[GGA-PBE] rhombohedral BaTiO3 (R3m): energy of formation = -3.10 eV per atom [lab value: BaTiO3 (P4mm): formation enthalpy -1660 kJ/mol, or -3.441 eV/atom (298 K, Barin's thermochemical tables)]
[PET-OMat-S (machine-learned potential)] Mn3Ni3AsP2 (P-62m) (remark: not the ground state): energy of formation = -0.44 eV per atom
[MACE-MPA-0 (machine-learned potential)] MgZn2O3 (Cmc21), Cmc21 order with 56% unlike pairs: energy of formation = -1.97 eV per atom
[PBEsol+D3(BJ)] AgHg2GaS4 (Pmn21) (remark: doubtful: it includes the strain energy of another functional's geometry): energy of formation = -0.40 eV per atom
[revPBE] Ge5HfN8 (Pm): energy of formation = -0.06 eV per atom
[GGA-PBE] FeCo3Se8 (R-3): energy of formation = -0.29 eV per atom
[GGA-PBE] InGa5Sb6 (Cm): energy of formation = -0.15 eV per atom
[SevenNet-l3i5 (machine-learned potential)] CdHg4S5 (Imm2): energy of formation = -0.24 eV per atom